DFT results

According to PBEsol, CrZrCN in R3m (-0.5% biaxial strain in the (0001) plane) (remark: not the ground state) has an electronic DOS in a window of about ±0.2 eV centered on the Fermi energy of 0.596 states/eV per atom, an average v<sub>F</sub> of 2.941 10⁵ m/s, a spin polarization near the Fermi level of 51.31 %, a largest local magnetic moment (spin contribution) of 2.120 Bohr magnetons, a ΔE vs. the undeformed cell of 0.929 meV per atom and an average in-plane normal stress (+ tensile, − compressive) of -2.553 GPa.
According to PBEsol, MoNb<sub>3</sub>W<sub>4</sub> in Cmm2, #35 (+2% (001) biaxial strain) has an electronic DOS in a window of about ±0.2 eV centered on the Fermi energy of 0.643 states/eV per atom.
At the PBEsol level, Co2PtNi2 in R3m (+2.4% biaxial strain in the (0001) plane) shows an electronic DOS in a window of about ±0.2 eV centered on the Fermi energy of 1.292 states/eV per atom, a spin polarization near the Fermi level of -73.93 %, a largest local magnetic moment (spin contribution) of 1.786 Bohr magnetons and an average in-plane normal stress (+ tensile, − compressive) of 10.44 GPa.
At the PBE level, NiFe in R-3m shows an electronic DOS in a window of about ±0.2 eV centered on the Fermi energy of 0.898 states/eV per atom, an average v<sub>F</sub> of 3.466 10⁵ m/s, a spin polarization near the Fermi level of -46.25 % and a largest local magnetic moment (spin contribution) of 2.417 Bohr magnetons. In the lab, NiFe (alloy, Fm-3m) shows an ordered moment of 2.6 μB (for Fe, neutron diffuse scattering).